{"compound": "Ca3AsBr3", "space_group": "Pm-3m", "method": "LDA", "B0 [GPa]": 43}
{"compound": "AlInGa2O6", "space_group": "R3", "method": "MACE-MPA-0 (machine-learned potential)", "B0 [GPa]": 186}
{"compound": "NbWCSi", "space_group": "Pmm2", "method": "PBEsol", "B0 [GPa]": 239}
{"compound": "rock-salt SnTe", "space_group": "Fm-3m", "method": "PET-MAD-S 1.6 (machine-learned potential)", "B0 [GPa]": 38, "measured": "bulk modulus 37.8 GPa (isotropic average of measured elastic constants)"}
{"compound": "PtAu", "space_group": "P4/mmm", "method": "PET-MAD-S 1.6 (machine-learned potential)", "B0 [GPa]": 172}
{"compound": "Sc5InN6", "space_group": "Cmmm", "method": "PET-MAD-S 1.6 (machine-learned potential)", "B0 [GPa]": 191}
{"compound": "In3Al2GaN6", "space_group": "P31m", "method": "PET-OMat-S (machine-learned potential)", "B0 [GPa]": 144}
{"compound": "Ga3Al3As5N", "space_group": "P31m", "method": "PET-OMAD-S (machine-learned potential)", "B0 [GPa]": 78}
{"compound": "B1 zirconium mononitride", "method": "PBEsol", "B0 [GPa]": 270, "measured": "bulk modulus 248 GPa"}
{"compound": "InGaAl4P4As2", "space_group": "C2", "method": "PET-OMAD-S (machine-learned potential)", "B0 [GPa]": 74}
{"compound": "PbCdSe2", "space_group": "Pmn2_1", "method": "PBEsol", "B0 [GPa]": 47}
{"compound": "HfSn2S6", "space_group": "C2/m", "method": "PET-OMAD-S+D3(BJ) (machine-learned potential)", "B0 [GPa]": 42}
{"compound": "W2MoSi6", "space_group": "C2/m", "method": "SevenNet-0 (machine-learned potential)", "B0 [GPa]": 215}
{"compound": "GaAl2As2P", "space_group": "Cm", "method": "GFN1-xTB (tight binding)", "B0 [GPa]": 65}
{"compound": "YScTaNbO8", "space_group": "P2", "method": "SevenNet-0 (machine-learned potential)", "B0 [GPa]": 137}
{"compound": "HfTi2N3", "space_group": "P2/m", "method": "PBE", "B0 [GPa]": 262}
{"compound": "HfSnGe2Si4O16", "space_group": "C2", "method": "SevenNet-0 (machine-learned potential)", "B0 [GPa]": 13}
{"compound": "InAlO3", "space_group": "Cc", "method": "PBEsol", "B0 [GPa]": 89}
{"compound": "Cd3WN4", "space_group": "Pmn21", "method": "PET-OMat-S (machine-learned potential)", "B0 [GPa]": 110}
{"compound": "HgZn2Se3", "space_group": "Imm2", "method": "PBEsol", "B0 [GPa]": 61}
{"compound": "ZnCdIn4S8", "space_group": "F-43m", "method": "MACE-MPA-0 (machine-learned potential)", "B0 [GPa]": 67}
{"compound": "Li2Ga2SO3", "space_group": "Pc", "method": "SevenNet-0 (machine-learned potential)", "B0 [GPa]": 58}
{"compound": "SiGe", "space_group": "Pmma", "method": "PET-OMat-S (machine-learned potential)", "B0 [GPa]": 72}
{"compound": "Cs2K2Ag2SbBi", "space_group": "Pm", "method": "PET-MAD-S 1.6 (machine-learned potential)", "B0 [GPa]": 16}